CdZnSe2 (Pmc21) by HSE06@PBE -> calculated band gap 1.71 eV; vs measured: CdZnSe2 (alloy, F-43m): band gap = 2.1 eV (experimental value quoted from Adachi's 2009 compilation)
Ge (Ia-3), (110) surface, 7.5 Å film, hydrogen-capped by PBE -> calculated band gap 0.52 eV
FeNiZnSn(110) (P4mm, tetragonal), 6.4-Å-thick slab by WC -> calculated band gap 0.00 eV
Ga4AlAs2P2Sb (Cm) by PBEsol -> calculated band gap 0.67 eV
NaSb (P21/c), (001) surface, 5.5 Å film by LDA -> calculated band gap 1.15 eV; vs measured: bulk NaSb (monoclinic, P21/c): band gap = 0.8 eV (approximate)
ordered Zr₀.₇₅Hf₀.₂₅Se₂ (Pmm2, orthorhombic) by LDA -> calculated band gap 0.63 eV
KH (Fm-3m), (001) surface, 5.6 Å film by revPBE (remark: doubtful: the cell, or its vacuum, may be too small for this result) -> calculated band gap 2.95 eV
metallic rhodium(111), 4.4-Å-thick slab by vdW-DF-C09 -> calculated band gap 0.00 eV; vs measured: bulk Rh (Fm-3m): band gap = 0 eV (a metal, no gap)